Computed values

- PbFCl-type lanthanum fluorosulfide, +1% (001) biaxial strain, out-of-plane dimension fixed: mBJ computed direct gap Eg,dir 2.452 eV [observed: unstrained LaSF (P4/nmm): band gap 2.8 eV (optical absorption edge)]
- GaAl4N2P3 (space group #119), +1% axial strain along [001] at fixed cross-section: HSE06 hybrid DFT average distance from each atom to its closest neighbor 2.127 Å, shortest center-to-vertex distance in the N coordination polyhedron 2.008 Å, longest N bond length in the first coordination shell 2.013 Å
- Pt3AlNi4 (space group #25): DFT (PBEsol) lowest q = 0 optical phonon frequency ν_opt (minus sign if imaginary) 52.13 cm^-1
- Ni2CuGa (space group P4/mmm), on the lattice of Ni2CuSn: TPSS DOS within ~0.2 eV of EF 0.406 states/eV per atom, largest local spin magnetic moment μ_spin 0.000 μB
- Cd6SSeTe4 (space group #164): r2SCAN meta-GGA DOS within ~0.4 eV of EF 0.278 states/eV per atom
- ScBi2S4 (space group R-3m): DFT-LDA (remark: doubtful: it includes the strain energy of another functional's geometry) ΔEf -0.94 eV per atom
- Ruddlesden-Popper strontium orthotitanate: GW (G0W0 from PBE) computed energy gap 3.86 eV [observed: band gap 3.52 eV (powder, 295 K, diffuse reflectance)]
- SiP2O6F2 (space group P-3): r2SCAN+D3(BJ) average volume per atom 11.2 A^3/atom
- 3R delafossite YCuO2: HSE06 hybrid DFT computed direct gap Eg,dir 4.027 eV, shear modulus (VRH average) 39.04 GPa, E_VRH 106.1 GPa, c11 194.4 GPa, c12 65.92 GPa, c13 86.60 GPa
- Pb4CdS5 (space group #139): r2SCAN meta-GGA ρ 7.106 g/cc, average distance from each atom to its closest neighbor 2.745 Å, unit-cell edge length a 4.191 Å, c-axis lattice parameter 29.30 Å, mean bond length between the S site and its 6 nearest neighbours 2.954 Å
- Ba2AgCd4Al3 (space group #115): DFT (PBEsol) (remark: without LO-TO splitting) ω_max(Γ) 250 cm^-1
- VAg5Zn4 (space group #123): PET-OMat-S (machine-learned potential) ΔEf 0.05 eV per atom
- EuNi2In2 (space group #12): DFT (PBEsol) DOS within ~0.2 eV of EF 1.337 states/eV per atom, spin polarization around the Fermi energy 54.03 %, shear modulus (VRH average) 29.54 GPa, E_VRH 78.53 GPa, largest local spin magnetic moment μ_spin 6.691 μB, νH 0.329
- Ba3SrGe2O8 (space group #38): HSE06 hybrid DFT ρ 6.387 g/cc, average distance from each atom to its closest neighbor 2.129 Å, unit-cell edge length a 5.582 Å, unit-cell parameter b 5.581 Å, c-axis lattice parameter 12.90 Å, mean bond length between the Ge site and its 6 nearest neighbours 1.939 Å
- Li2BaSiO4 (space group I-42m): DFT (PBEsol) c33 133.7 GPa, c44 31.02 GPa, νH 0.317, longitudinal wave velocity of the polycrystalline aggregate 5.861 km s⁻¹, isotropic aggregate VS 3.033 km s⁻¹, Debye characteristic temperature from elastic data 439.3 K
- Sr2NiPt3Si4 (space group #115): DFT (PBEsol) c33 177.4 GPa, c44 61.21 GPa, νH 0.343, longitudinal wave velocity of the polycrystalline aggregate 4.553 km s⁻¹, isotropic aggregate VS 2.227 km s⁻¹, Debye characteristic temperature from elastic data 286.6 K
- B-tantalum pentoxide (space group #15), +2% (100) biaxial strain, out-of-plane dimension fixed: MS2 computed direct gap Eg,dir 3.366 eV [observed: unstrained Ta2O5 (Amm2): band gap 4.0 eV (powder, diffuse reflectance)]
- indium bismuthide (InBi) (space group #129): r2SCAN meta-GGA average volume per atom 31.5 A^3/atom [observed: volume 29.88 Å³/atom (diffraction)]
- LuTiTaO6 (space group #163): DFT (PBEsol) electron effective mass m* 1.48 mₑ
- W2Ti3Hf2N7 (space group R3m): PET-OMat-S (machine-learned potential) lowest q = 0 optical phonon frequency ν_opt (minus sign if imaginary) 59.94 cm^-1
- CaAuBi (space group #194): RPA@r2SCAN ΔEf -0.65 eV per atom
- Zr3ZnP (space group Cmcm), on the lattice of Zr3SiP: DFT (PBEsol) DOS within ~0.2 eV of EF 0.928 states/eV per atom
- Pb3GeTeSSe2 (space group #12): r2SCAN meta-GGA electron effective mass m* 0.17 mₑ
- TlGaF6 (space group #148), +3% (0001) biaxial strain, out-of-plane dimension fixed: optB88-vdW (remark: doubtful) directional harmonic mean hole mass ⟨1/mh*⟩⁻¹ 3.640 mₑ